Simulation summary

compound, space group, system, functional, average volume per atom [Å^3/atom], measured
AuCuSn2, Imm2, +2% biaxial strain in the (010) plane, DFT (PBEsol), 21, -
ordered CdS0.5Se0.5, "R3m, #160", -1% biaxial strain in the (0001) plane, DFT (PBEsol), 26, -
ZrS2, P42/nmc, -, DFT-LDA, 20, -
zinc blende ZnTe, -, at 4 GPa, Stillinger-Weber (force field), 27, ZnTe (F-43m) at ambient pressure: volume = 28.22 Å³/atom (diffraction)
MgZnTe2, Cm, -, DFT (PBEsol), 31, -
ordered Zr0.5Ti0.5O2, "P21/c, #14", -, rigid-ion Morse (force field), 12, -
Cu2PF, "P-4m2, #115", -, DFT (PBEsol), 13, -
Au2P3, "C2/m, #12", -1.6% uniaxial strain along [010], vdW-DF-cx, 19, unstrained Au2P3 (C2/m): volume = 18.77 Å³/atom (diffraction)
ScAgOS, "I-4m2, #119", -, DFT (PBE), 16, -
cubic CsPbBr3, Pm-3m, -, DFT (PBE), 43, volume = 40.45 Å³/atom (diffraction)
ordered Zn0.5Mg0.5Se0.5Te0.5, "P3m1, #156", -, r2SCAN meta-GGA, 28, -
Na3LiCl4, P-43m, -, r2SCAN meta-GGA, 27, -
Si3Ge2Sn, "P3m1, #156", -, PET-MAD-S 1.6 (machine-learned potential), 23, -
NiPtAsI, P3m1, at 2 GPa, MACE-MPA-0 (machine-learned potential), 19, -
CoPtAl6, P-6m2, -, DFT (PBE), 15, -
MgCdAl4O8, F-43m, -, SevenNet-l3i5 (machine-learned potential), 10, -